Calculated properties

Sr₃TeS₂ in P3̄m1 was studied in r2SCAN+rVV10 (remark: without LO-TO splitting), where its highest Γ-point phonon frequency equals 250 1/cm.
NaErCl4 in P2/c was studied in r2SCAN+rVV10 (remark: without LO-TO splitting), where its highest Γ-point phonon frequency equals 299 1/cm.
Within r²SCAN, beta1-NiZn in P4/mmm (remark: without LO-TO splitting) is found to have a highest Γ-point phonon frequency of 264 1/cm.
Pt₅Pa in F4̄3m was studied in r²SCAN (remark: without LO-TO splitting), where its highest Γ-point phonon frequency equals 273 1/cm.
Al₂CaSr₂P₄ in C2/m was studied in r²SCAN (remark: without LO-TO splitting), where its highest Γ-point phonon frequency equals 461 1/cm.
Mo₂Cs₃I₉ in P6₃/mmc was studied in r2SCAN+U+rVV10 (remark: without LO-TO splitting), where its highest Γ-point phonon frequency equals 202 1/cm.
marcasite-type OsP2 in Pnnm was studied in r²SCAN (remark: without LO-TO splitting), where its highest Γ-point phonon frequency equals 538 1/cm.
Within r2SCAN+rVV10, IrSn₃S₈ in C2/m (remark: without LO-TO splitting) is found to have a highest Γ-point phonon frequency of 352 1/cm.
Within r²SCAN, CsC₃ON₃ in P2₁/c (remark: without LO-TO splitting) is found to have a highest Γ-point phonon frequency of 2269 1/cm.
Within r2SCAN+U, AlCoO₃ in R3̄ (remark: without LO-TO splitting) is found to have a highest Γ-point phonon frequency of 749 1/cm.
FeV₃P₆O₂₄ in R3 was studied in r2SCAN+U (remark: without LO-TO splitting), where its highest Γ-point phonon frequency equals 1245 1/cm.
Within r2SCAN+U, Mn3TeO8 in P1 (remark: without LO-TO splitting) is found to have a highest Γ-point phonon frequency of 739 1/cm.
Mn3Sb2O4I4 in Cmce was studied in r2SCAN+U+rVV10 (remark: without LO-TO splitting), where its highest Γ-point phonon frequency equals 700 1/cm.
CrGeAsO in Pmc21 was studied in r²SCAN (remark: has imaginary modes; without LO-TO splitting), where its highest Γ-point phonon frequency equals 546 1/cm.
Within r2SCAN+U+rVV10, Ni(NO₃)₂·2H₂O in P2₁/c (remark: without LO-TO splitting) is found to have a highest Γ-point phonon frequency of 3671 1/cm.
Within r2SCAN+rVV10, ZnCuAgGeTe₄ in I4̄ (remark: without LO-TO splitting) is found to have a highest Γ-point phonon frequency of 223 1/cm.
Within r²SCAN, orthorhombic niobyl phosphate in Pnma (remark: has imaginary modes; without LO-TO splitting) is found to have a highest Γ-point phonon frequency of 1219 1/cm.
Pt₂SeS in P4̄m2 was studied in r²SCAN (remark: without LO-TO splitting), where its highest Γ-point phonon frequency equals 427 1/cm.
Within r2SCAN+rVV10, uranyl metaborate in C2/c (remark: without LO-TO splitting) is found to have a highest Γ-point phonon frequency of 1480 1/cm.
InGeO₃ in P3̄1m was studied in r²SCAN (remark: without LO-TO splitting), where its highest Γ-point phonon frequency equals 772 1/cm.
Within r2SCAN+rVV10, Ag(C₄H₄N₂)(NO₂) in C2/c (remark: without LO-TO splitting) is found to have a highest Γ-point phonon frequency of 3195 1/cm.
CaAl₂Si₂O₇(OH)₂·H₂O in Cmcm was studied in r²SCAN (remark: has imaginary modes; without LO-TO splitting), where its highest Γ-point phonon frequency equals 3722 1/cm.
ZnMg₂S₃ in Cc was studied in r²SCAN (remark: without LO-TO splitting), where its highest Γ-point phonon frequency equals 356 1/cm.
AlPO4 in P21 was studied in r²SCAN (remark: without LO-TO splitting), where its highest Γ-point phonon frequency equals 1264 1/cm.
Heusler InPd₂Lu was studied in r²SCAN (remark: without LO-TO splitting), where its highest Γ-point phonon frequency equals 136 1/cm.
yttrium(III) selenite in P1̄ was studied in r²SCAN (remark: without LO-TO splitting), where its highest Γ-point phonon frequency equals 896 1/cm.
As measured, AgBr (Fm-3m) has a highest zone-centre phonon of 79 cm⁻¹ (290 K, far-infrared reflection). rocksalt silver(I) bromide in Fm3̄m was studied in r²SCAN (remark: without LO-TO splitting), where its highest Γ-point phonon frequency equals 82 1/cm.
Ag₃F₅ in C2/m was studied in r²SCAN (remark: has imaginary modes; without LO-TO splitting), where its highest Γ-point phonon frequency equals 459 1/cm.
Within r²SCAN, PdAg₂O₂ in Immm (remark: without LO-TO splitting) is found to have a highest Γ-point phonon frequency of 474 1/cm.
SrAlIO6 in P-31c was studied in r²SCAN (remark: without LO-TO splitting), where its highest Γ-point phonon frequency equals 790 1/cm.
Within r²SCAN, monoclinic praseodymium orthoniobate (remark: without LO-TO splitting) is found to have a highest Γ-point phonon frequency of 811 1/cm.
Within r2SCAN+rVV10, CdHg₂Se₃ in Cc (remark: without LO-TO splitting) is found to have a highest Γ-point phonon frequency of 189 1/cm.